DFT results

1. Sn2SSe (P4/mmm): PBEsol volume 26.1 Å³/atom
2. AlYN₂ (P4/mmm, #123): PBEsol volume 11.9 Å³/atom
3. Ni₃Fe₂Mn (P4/mmm, #123): MACE-MPA-0 (machine-learned potential) volume 11.5 Å³/atom
4. Cu₅Co (P3̄m1, #164): PBEsol volume 11.2 Å³/atom
5. AlScAg₂O₄ (P6̄m2, #187): MACE-MPA-0+D3(BJ) (machine-learned potential) volume 12.5 Å³/atom
6. ScN (P6₃/mmc, #194): SevenNet-l3i5 (machine-learned potential) volume 11.8 Å³/atom; vs experiment: ScN (Fm-3m): volume = 10.94 Å³/atom (diffraction)
7. RbCsCl₈ (Pc, #7), (100) in-plane biaxial strain of -1.5%: PBE (remark: doubtful) volume 33.8 Å³/atom
8. Sn₂CSi₂ (R3m, #160): r²SCAN volume 21.6 Å³/atom
9. NiPtFeMn (Pmmm, #47): SevenNet-l3i5 (machine-learned potential) volume 12.7 Å³/atom
10. 2H-SiC, initially wurtzite: RPBE volume 10.7 Å³/atom; vs experiment: volume = 10.34 Å³/atom (diffraction)
11. Si₅C₃ (Pm, #6), +1% axial strain in the [100] direction: r²SCAN volume 12.8 Å³/atom
12. Ba₃NP (Pm3̄m, #221): PET-OMat-S (machine-learned potential) volume 32.4 Å³/atom
13. NiFe₃Na₃O₈ (R3̄m, #166), (0001) in-plane biaxial strain of +0.8%: PBEsol (remark: doubtful) volume 10.0 Å³/atom
14. YNbO4 (P2/c): MACE-MPA-0 (machine-learned potential) volume 12.7 Å³/atom; vs experiment: YNbO4 (C2/c): volume = 12.36 Å³/atom (diffraction)
15. Cu6Hg3As4S12 (R3), +1.5% uniaxial strain along [0001]: PBEsol volume 20.0 Å³/atom; vs experiment: unstrained Cu6Hg3As4S12 (R3): volume = 20.43 Å³/atom (diffraction)
16. chalcopyrite-type SnZnSb₂: WC volume 30.9 Å³/atom
17. Ta3NbN4 (C2/m): r²SCAN volume 10.6 Å³/atom
18. AgCuAl2 (P2/m), +2.4% biaxial strain in the (001) plane: EAM (force field) (remark: doubtful: it relaxed to a cell whose proportions differ from the given one's by over 8%) volume 16.0 Å³/atom
19. Hf4ZnSn (C2/m), -3% biaxial strain in the (001) plane: PBEsol volume 19.8 Å³/atom
20. ZnSc2O4 (Fd-3m): PET-OMAD-S (machine-learned potential) volume 11.8 Å³/atom
21. AlMn₈Nb₃ (P3m1, #156), (0001) in-plane biaxial strain of -2%: PBE volume 12.6 Å³/atom
22. Cu₂O (Cmcm, #63): PBE volume 13.8 Å³/atom; vs experiment: Cu2O (Pn-3m): volume = 12.97 Å³/atom (diffraction)
23. Ca4Fe7Ni2O17 (P1): PBE+U volume 11.9 Å³/atom
24. PdMnSb (I-4m2): SevenNet-0 (machine-learned potential) (remark: not the ground state; doubtful) volume 20.2 Å³/atom; vs experiment: PdMnSb (F-43m): volume = 20.16 Å³/atom (diffraction)